First-principles data

## Hf$_2$Ta$_2$Se$_7$Te in Pm
rev-vdW-DF2 results
mean atomic volume: 23.9 A^3/atom

## Ca$_2$PtO$_4$ in Cmmm
PBEsol results
mean atomic volume: 14.3 A^3/atom

## C$_{10}$H$_6$O$_6$ in C2/c, under 1.5 GPa
BEEF-vdW results
mean atomic volume: 10.0 A^3/atom
experiment: C10H6O6 (C2/c) at ambient pressure: volume = 10.47 Å³/atom (296 K, diffraction)

## Cs$_2$SiF$_6$ in Fm$\bar{3}$m, (111) plane strained biaxially by -2%
HSE06 results
mean atomic volume: 19.9 A^3/atom
experiment: unstrained Cs2SiF6 (Fm-3m): volume = 19.52 Å³/atom (diffraction)

## Sr2PtNi3 in R-3m
r2SCAN results
mean atomic volume: 17.5 A^3/atom

## Ge2SnSi3C6 in P1
r2SCAN+rVV10+SOC results
mean atomic volume: 12.1 A^3/atom

## Cu$_2$AuGaSe$_4$ in I$\bar{4}$2m, (100) plane strained biaxially by -2%
PET-OMat-S (machine-learned potential) results
mean atomic volume: 22.7 A^3/atom

## CuZrP$_2$ in P4/nmm, under 1.5 GPa
PBEsol results
mean atomic volume: 14.5 A^3/atom

## SrPtSn$_3$ in I4mm
PBEsol results
mean atomic volume: 25.7 A^3/atom

## LaPt$_5$As in P4/mmm
OFR2 results
mean atomic volume: 17.7 A^3/atom

## Cs$_2$SnCl$_4$I$_2$ in I4/mmm
BLYP results
mean atomic volume: 43.0 A^3/atom

## FeNiSe$_4$ in P2$_1$/c
PBEsol results
mean atomic volume: 16.0 A^3/atom

## Cd$_3$SnSeTe$_3$ in R3m
MACE-MPA-0 (machine-learned potential) results
mean atomic volume: 28.6 A^3/atom

## C8H8Cl4 in P21/c
PET-MAD-S 1.6+D3(BJ) (machine-learned potential) results
mean atomic volume: 12.2 A^3/atom

## C18H10F3NO6S4 in P-1
PET-OMat-S+D3(BJ) (machine-learned potential) results
mean atomic volume: 11.7 A^3/atom
experiment: volume = 11.74 Å³/atom (300 K, diffraction)

## Cu2NiSn in P4/mmm
r2SCAN results
mean atomic volume: 13.4 A^3/atom
experiment: Cu2NiSn (Fm-3m): volume = 13.26 Å³/atom (diffraction)

## Sr$_4$As$_2$ClBr in P$\bar{1}$
PET-MAD-S 1.6+D3(BJ) (machine-learned potential) results
mean atomic volume: 30.9 A^3/atom

## CsNa$_2$As in R3m
HSE06 results
mean atomic volume: 37.2 A^3/atom

## MgLaLuO$_4$ in Aem2, under 6 GPa
PBEsol results
mean atomic volume: 12.2 A^3/atom

## Y$_3$Ta$_2$N$_5$O$_2$ in I4/mmm, under 15 GPa
rMS-RPBEl results
mean atomic volume: 12.6 A^3/atom

## Cd$_3$ZnHg$_2$O$_6$ in C2/m, ordered C2/m structure with 67% unlike-atom pairs
r2SCAN results
mean atomic volume: 14.5 A^3/atom

## W4CuAgGa2 in Pm, +1.5% biaxial strain in the (001) plane
SevenNet-0 (machine-learned potential) results
remark: doubtful: it relaxed to a cell whose proportions differ from the given one's by over 8%
mean atomic volume: 16.0 A^3/atom

## C14 TiCr$_2$ in P6$_3$/mmc, under 9 GPa
r2SCAN+rVV10 results
mean atomic volume: 12.7 A^3/atom
experiment: TiCr2 (P63/mmc) at ambient pressure: volume = 14.05 Å³/atom (diffraction)

## CoNiGa$_2$ in P4mm
r2SCAN results
mean atomic volume: 11.7 A^3/atom

## ScAg$_5$ in C2/m, (010) plane strained biaxially by -1%
PET-MAD-S 1.6 (machine-learned potential) results
mean atomic volume: 17.8 A^3/atom

## Ca$_2$In in Pnma, (001) plane strained biaxially by +2%
r2SCAN results
mean atomic volume: 33.2 A^3/atom
experiment: unstrained Ca2In (Pnma): volume = 32.53 Å³/atom (diffraction)

## Ta2CoIrGe2 in Pmc21
r2SCAN results
mean atomic volume: 14.7 A^3/atom

## In$_2$AlGaP$_2$As$_2$ in Ima2
r2SCAN results
mean atomic volume: 24.2 A^3/atom

## La$_2$FeO$_4$ in I4/mmm
PET-OMat-S (machine-learned potential) results
mean atomic volume: 13.9 A^3/atom

## SbSe$_2$ in C2
rev-vdW-DF2 results
mean atomic volume: 27.0 A^3/atom

## BeSn$_2$ZnTe$_4$ in C2/m
PBEsol results
mean atomic volume: 25.4 A^3/atom

## CoNiAl$_2$ in P4/mmm
r2SCAN+rVV10 results
mean atomic volume: 11.4 A^3/atom